1. Cu₂CrS₄, neutral Cu vacancy defect in a sheet, 28-atom supercell: DFT (r2SCAN) E_vac − E_CBM 5.50 eV
2. (101̄0) YRh₄Ga₂Al surface (No. 166), d_slab = 3.7 Å: DFT (PBEsol) calculated E_gap 0.00 eV
3. Ga₄SnSb₂Te (No. 121), P incorporated on the Te sublattice, 1 of 4 replaced: DFT (r2SCAN) cell length a 6.096 Å, lattice parameter c 12.31 Å, mean dopant-site bond length (CN = 4) 2.424 Å, relative change in mean atomic volume -2.773 %
4. ZrTaSn₂Se₈ (No. 10): r²SCAN+D3(BJ) calculated E_gap 0.00 eV
5. zinc-blende ZnS (F-43m): DFT (LDA) calculated largest energy gap near the Fermi level 1.931 eV, calculated E_LUMO − E_HOMO 1.931 eV [lab value: band gap = 3.8 eV (zincblende, direct)]
6. LaRh6Se8 (R-3): r²SCAN+SOC electronic density of states near the Fermi level (within about 0.4 eV) 0.425 states/eV per atom
7. ordered Cs₂K₀.₅Na₀.₅As (No. 187): PET-OMat-S (machine-learned potential) VRH shear modulus G 4.49 GPa, Hill Young's modulus E_H 11.65 GPa, C11 18.68 GPa, C12 10.76 GPa, C13 7.25 GPa, C33 8.60 GPa
8. H₂Ti₆O₁₃ (No. 12), neutral O vacancy defect (site 6 of 7), 42-atom supercell: hybrid DFT (HSE06) mean radial displacement of the defect's first coordination shell (positive outward) 0.011 Å, displacement d_max of the most displaced host atom 0.122 Å
9. AgCdInSe3 (Cm), Au substituting for Cd, 1 in 6: hybrid DFT (HSE06) calculated largest energy gap near the Fermi level 0.551 eV, calculated E_LUMO − E_HOMO 0.000 eV
10. (0 0 1) SrLa₂SnO₆ surface (No. 14), d_slab = 12.0 Å: DFT (PBEsol) surface formation energy 0.83 J m⁻²
11. MnPdTe₄, (010) thin film, thickness ≈ 8 Å, indexed as {11-20} in the underlying hexagonal cell, Ni substituted for the outermost Mn: DFT (PBEsol) (remark: doubtful) electronic density of states near the Fermi level (within about 0.2 eV) 0.594 states/eV per atom
12. ordered HfSe₁.₇₅Te₀.₂₅ (No. 156), neutral Hf vacancy defect (site 3 of 4), 36 atoms per supercell, pure elements as reference: PET-OMAD-S (machine-learned potential) (remark: doubtful: it includes the strain energy of another functional's geometry) E_form 7.31 eV
13. Mo₃Al₄ (No. 139): DFT (PBEsol) volume 15.1 Å³ per atom
14. LiPdH (No. 123), neutral interstitial O, 48 atoms per supercell, pure elements as reference: SevenNet-0 (machine-learned potential) E_form -1.41 eV
15. LiLa₂FeO₆ (No. 148), Sc incorporated on the Fe sublattice, 1 of 4 replaced: r²SCAN+rVV10 (remark: not the ground state) substitutional energy -1.03 eV
16. (1 1 0) CrTaC₂ surface (No. 123), d_slab = 4.3 Å: DFT (LDA) (remark: doubtful) magnetic moment per atom 0.00 Bohr magnetons per atom
17. ruthenium diboride, (100) thin film, ~10 Å thick: TASK electronic density of states near the Fermi level (within about 0.2 eV) 0.236 states/eV per atom
18. Al₃B₃N₃SbP₂ (No. 157): DFT (r2SCAN) calculated E_gap 0.88 eV
19. CuGaSTe (No. 9): DFT (r2SCAN) calculated E_gap 0.92 eV
20. ordered HfSb₀.₂₅As₀.₅P₀.₂₅ (No. 187): DFT (PBEsol) electronic density of states near the Fermi level (within about 0.4 eV) 0.281 states/eV per atom
21. NiWO4 (P2/c), Sb substituting for Ni, 1 in 4: hybrid DFT (HSE06) (remark: not the ground state) calculated largest energy gap near the Fermi level 1.361 eV, calculated E_LUMO − E_HOMO 0.163 eV, total magnetization of the cell 5 μ_B, largest on-site spin moment 1.756 μ_B [lab value: undoped NiWO4 (wolframite, P2/c): band gap = 2.97 eV]
22. Zr₂Ta₂MoC₅ (No. 8): OFR2 electronic density of states near the Fermi level (within about 0.4 eV) 0.310 states/eV per atom
23. platinum(IV) sulfide (No. 186), two-dimensional (2D) nanosheet, layer count 1: r²SCAN+D3(BJ) calculated E_gap 2.06 eV [lab value: PtS2 (1T layered, P-3m1): band gap = 1.03 eV (few layers, film, 3.8 nm, 77 K, STS)]
24. Mn4FeRu3Ni4Ga4 (P-43m): DFT (PBEsol) magnetic moment per atom 1.00 Bohr magnetons per atom